First-principles data

At the r2SCAN+rVV10 level, AgBaP in #194 shows a volume of 25.7 Å³ per atom. Experimentally, it has a volume of 25.76 Å³/atom (diffraction).

At the HSE06 level, SnHgRb₂Te₄ in #121 shows a volume of 37.8 Å³ per atom. As measured, it has a volume of 35.31 Å³/atom (100 K, diffraction).

At the HSE06 level, monoclinic lutetium oxide shows a volume of 13.0 Å³ per atom. In the lab, Lu2O3 (I213) shows a volume of 14.02 Å³/atom (diffraction).

According to r2SCAN, ditungsten trinitride in #194 has a volume of 11.5 Å³ per atom.

At the r2SCAN level, B19 WIr in Pmma shows a volume of 14.9 Å³ per atom. As measured, it has a volume of 14.78 Å³/atom (diffraction).

According to r2SCAN, Bi₅Ba₃O₁₂ in #230 has a volume of 18.6 Å³ per atom.

At the r2SCAN+U level, TlMoF4 in C2/c shows a volume of 16.5 Å³ per atom.

At the r2SCAN level, CaBPO5 in P3121 shows a volume of 10.6 Å³ per atom. When it is measured, the volume is 10.65 Å³/atom (diffraction).